Computed values

rutile HfO$_2$ / PBE0 (remark: without LO-TO splitting) / highest optical phonon frequency at Γ 805 cm⁻¹ [experiment: HfO2 (monoclinic, P21/c): highest zone-centre phonon 774 cm⁻¹ (highest Raman-active mode, Raman spectroscopy)]
LiAlSi7As2 in P3m1 / r²SCAN / E$_f$ -0.19 eV atom⁻¹
Zn(OH)$_2$·H$_2$O(0 1 0) in Cc, no. 9 / r²SCAN / specific surface energy 0.36 J/m2
MnCoNi$_2$ in P4/mmm, no. 123 / r²SCAN / E$_f$ -0.13 eV atom⁻¹
ErNiZnSi$_2$ in Cmmm, no. 65 / r²SCAN / mass density 6.97 g/cm^3 / energy above the convex hull of competing phases 173 meV atom⁻¹ / D(E$_F$) 0.42 per eV per atom
CrNbO$_4$ in Pbcn, no. 60 / r2SCAN+U / bulk modulus B$_0$ 242 GPa [experiment: CrNbO4 (alloy, P42/mnm): bulk modulus 180 GPa]
PdSn$_4$(1 3 0) in Ccce, no. 68 / r²SCAN / E$_{vac}$ − E$_F$ 4.32 eV
kesterite Ag$_2$ZnGeSe$_4$, temperature: 600, bands: hse06, carriers: electrons, doping: 19 / perturbation theory (r2SCAN) / ε$_{inf}$ specified in the AMSET settings 8.4
Sr$_2$Be$_2$Al$_2$O$_7$ in R$\bar{3}$m, no. 166 / HSE06 / calculated minimum vertical gap between the valence and conduction bands 5.03 eV
WRu$_3$ in P6$_3$/mmc, no. 194 / r²SCAN / calculated E$_{gap}$ 0.00 eV
LuZrBi$_2$ in R$\bar{3}$m, no. 166 / r²SCAN (remark: the magnetic order is undecided) / magnetic moment per atom 0.07 μB/atom
Tl$_2$CuZnScTe$_4$ in R3m, no. 160 / r²SCAN / magnetic moment per atom 0.00 μB/atom
Ca$_3$Hf$_2$N$_4$ in P$\bar{3}$m1, no. 164 / r2SCAN, for the best-conducting or the mean polarisation / lowest plasmon excitation energy (polarization-averaged or polarized along the best-conducting direction) 1.66 eV
Sb2O(SO4)2 in C2/c, (001) surface / r²SCAN / specific surface energy 0.16 J/m2
LiAlTiSe$_4$ in P2/m, no. 10 / r²SCAN / volume per atom 21.3 Å³ per atom
Ba$_3$Ag$_2$Si$_2$Te$_8$ in I$\bar{4}$2d, no. 122, temperature: 300 / r2SCAN+rVV10 / largest eigenvalue of κ$_{lat}$ (r2SCAN, phonon BTE, T = 300 K) 0.36 W/(m K) / isotope-pure κ$_{ph}$ at T = 300 K, averaged over directions (BTE, r2SCAN) 0.37 W/(m K) / four-phonon scattering fraction for heat-carrying modes at 300 K from the Boltzmann transport equation with r2SCAN 12.5 % / mean free path above which phonons carry half of the heat at 300 K (Boltzmann transport, r²SCAN) 24.5 nm / κ$_{ph}$,a (300 K, r2SCAN BTE) 0.36 W/(m K) / κ$_{ph}$(300 K) parallel to b from the Peierls–Boltzmann equation at the r²SCAN level 0.36 W/(m K)